DFT results

MEAM (force field) predicts that alpha-Ti (space group P63/mmc) has a V/N of 17.6 Å^3/atom. As measured, it has a volume of 17.64 Å³/atom (diffraction).
PET-MAD-S 1.6 (machine-learned potential) predicts that Ni4Bi3Sb (space group P-6m2) (-3% uniaxial strain parallel to [1-100]) has a V/N of 18.6 Å^3/atom.
GGA-PBEsol gives Cu6AlGe (space group Pmm2) a V/N of 12.1 Å^3/atom.
rigid-ion Morse (force field) gives ordered Mg0.2Zn0.8O (space group R3m) a V/N of 11.7 Å^3/atom.
PET-OMAD-S (machine-learned potential) predicts that La2Pd2ZnSn (space group Pc) has a V/N of 23.0 Å^3/atom.
GGA-PBEsol predicts that CaZn4Cu (space group Cmmm) (+1.5% biaxial strain in the (001) plane) has a V/N of 16.7 Å^3/atom.
r²SCAN predicts that wurtz-stannite AgCd2GaS4 has a V/N of 23.5 Å^3/atom. Measurements on it find a volume of 23.30 Å³/atom (293 K, diffraction).
PW91 gives CaCl2 (space group Fm-3m) a V/N of 25.5 Å^3/atom. When CaCl2 (Pnnm) is measured, the volume is 28.09 Å³/atom (diffraction).
r²SCAN+rVV10 gives MoVP2Br2 (space group P-6m2) a V/N of 21.5 Å^3/atom.
SevenNet-l3i5 (machine-learned potential) gives FePd (space group R-3m) a V/N of 14.1 Å^3/atom.
GGA-PBE predicts that La2YAlO6 (space group P3m1) has a V/N of 14.1 Å^3/atom.
RPBE predicts that Al2Rh (space group P4/mmm) has a V/N of 17.4 Å^3/atom.
PET-OMAD-S+D3(BJ) (machine-learned potential) predicts that 2H-WSSe (space group P63mc) has a V/N of 17.6 Å^3/atom.
GGA-PBE predicts that LiAgSn2 (space group P-3m1) (under 2 GPa pressure) has a V/N of 22.0 Å^3/atom.
SCAN predicts that B2 AlIr (space group Pm-3m) has a V/N of 13.0 Å^3/atom.
BLYP gives Lu2PdGa8 (space group P4/mmm) a V/N of 20.1 Å^3/atom.
PBE+U predicts that Li8MnO6 (space group R-3) has a V/N of 8.3 Å^3/atom.
GGA-PBEsol gives SrGa2H2 (space group P-3m1) a V/N of 15.0 Å^3/atom. When it is measured, the volume is 15.71 Å³/atom (diffraction).
LDA predicts that MgZn3O4 (space group Cm) has a V/N of 11.6 Å^3/atom.
PET-OMAD-S (machine-learned potential) gives Ga2AlAs3 (space group Imm2) (+0.75% biaxial strain in the (001) plane) a V/N of 23.0 Å^3/atom.
GGA-PBEsol predicts that ScInGa2O6 (space group P-3m1) (biaxial ε∥ = -1%, (10-10) plane) has a V/N of 11.2 Å^3/atom.
PBE+U predicts that Co2VO5 (space group Cmc21) has a V/N of 11.6 Å^3/atom.
r²SCAN+D3(BJ)-ATM gives ordered ZnSe0.5S0.5 (space group P3m1) a V/N of 20.9 Å^3/atom.
GGA-PBEsol gives V2CO (space group R-3m) (under 1.5 GPa pressure) a V/N of 9.0 Å^3/atom.
GGA-PBEsol gives TiVGe2 (space group Pmmm) (under 3 GPa pressure) a V/N of 14.5 Å^3/atom.
GGA-PBE predicts that layered LiCoO2 has a V/N of 8.2 Å^3/atom. Experimentally, it has a volume of 8.06 Å³/atom (diffraction).
WC predicts that AlB2N3 (space group Imm2) has a V/N of 7.3 Å^3/atom.
r²SCAN gives Ge3Si5C4 (space group Pm) (-0.8% biaxial strain in the (100) plane) a V/N of 13.5 Å^3/atom.
rigid-ion Morse (force field) gives NiSnO3 (space group R3c) a V/N of 11.1 Å^3/atom.
PBE+U predicts that Mg2Mn2Ta2O9 (space group P-3c1) has a V/N of 11.6 Å^3/atom.
MACE-MPA-0 (machine-learned potential) predicts that MnFePd (space group I4mm) (remark: doubtful: it relaxed to a cell whose proportions differ from the given one's by over 8%) has a V/N of 13.8 Å^3/atom.
GGA-PBE gives Sr2MgMoO6 (space group I4/m) a V/N of 12.6 Å^3/atom. Experimentally, Sr2MgMoO6 (P-1) has a volume of 12.27 Å³/atom (diffraction).